Simulation summary

Crystal & Space group & Case & Theory & Remark & ΔH$_f$ [eV atom⁻¹] & measured \\
\hline
scandium indium oxide (ScInO$_3$) & R$\bar{3}$ & - & DFT (PBEsol) & - & -2.6 & - \\
ordered Sr$_{0.5}$Ca$_{0.5}$Si$_2$ & P2/c & - & DFT (PBEsol) & - & -0.4 & - \\
tungsten hafnium titanium oxide (WHf$_2$TiO$_8$) & C222 & - & r2SCAN meta-GGA & doubtful: it includes the strain energy of another functional's geometry & -3.2 & - \\
lithium bismuth chloride (LiBiCl$_4$) & C2/m & - & RPBE+D3 & doubtful: it includes the strain energy of another functional's geometry & -1.3 & - \\
AlB$_2$N$_3$ & Imm2 & - & DFT-LDA & doubtful: it includes the strain energy of another functional's geometry & -1.4 & - \\
SiV$_2$MoO$_{10}$ & P$\bar{4}$ & - & PBE+D3(BJ) & - & -2.2 & - \\
ordered AlTe$_{0.5}$Se$_{0.5}$ & - & 2D sheet & PET-MAD-S 1.6 (machine-learned potential) & - & -0.6 & - \\
gallium aluminum arsenide (GaAl$_2$As$_3$) & P3m1 & - & PET-OMAD-S+D3(BJ) (machine-learned potential) & - & -0.3 & - \\
cerium lanthanum telluride (CeLaTe$_6$) & Amm2 & - & PBE+D3(BJ) & - & -1.1 & - \\
CsW2O6 & Fd-3m & - & DFT-LDA & - & -2.5 & - \\
Ca12Si3GeO4 & Pmm2 & - & rSCAN & doubtful: it includes the strain energy of another functional's geometry & -1.7 & - \\
CrB-type SrSi & Cmcm & - & DFT (PBEsol) & doubtful: it includes the strain energy of another functional's geometry & -0.5 & formation enthalpy -103.4 kJ/mol, or -0.5358 eV/atom (powder, 298 K, Knudsen effusion mass spectrometry and weight loss) \\
ordered Cs$_{0.75}$Rb$_{0.25}$Br$_{0.5}$I$_{0.5}$ & R$\bar{3}$m & - & PET-MAD-S 1.6 (machine-learned potential) & - & -2.0 & - \\
In4PAs3 & Pmm2 & - & DFT (PBE) & - & -0.2 & - \\
ordered Hg$_{0.5}$Zn$_{0.5}$S$_{0.5}$Se$_{0.5}$ & P3m1 & - & DFT (PBEsol) & - & -0.4 & - \\
ordered In$_{0.6}$Ga$_{0.4}$P$_{0.6}$Sb$_{0.1}$As$_{0.3}$ & Pm & - & DFT (PBEsol) & doubtful: it includes the strain energy of another functional's geometry & -0.2 & - \\